Simulation summary

1. ZrO₂ (zirconium oxide) (C2/m): rigid-ion Morse (force field) volume 15.1 Å³/atom; vs experiment: ZrO2 (P21/c): volume 11.73 Å³/atom (298 K, diffraction)
2. Pt₄NiCu₅ intermetallic (C2/m): DFT (PBEsol) volume 12.8 Å³/atom
3. Ta3B2 (P4/mbm): r2SCAN meta-GGA volume 12.6 Å³/atom
4. Hf₂ZrC₃ (hafnium zirconium carbide) (I4/mmm): SevenNet-l3i5 (machine-learned potential) volume 12.8 Å³/atom
5. La₂YLuO₆ (lanthanum yttrium lutetium oxide) (R3): HSE06 hybrid DFT volume 15.8 Å³/atom
6. TiTa₅ intermetallic (P2₁/m): DFT (PBEsol) volume 17.4 Å³/atom
7. V₃Ni₂ intermetallic (I4/mmm): MEAM (force field) volume 12.6 Å³/atom
8. Pt₇Cu₂ intermetallic (P3̄1m): HSEsol volume 14.2 Å³/atom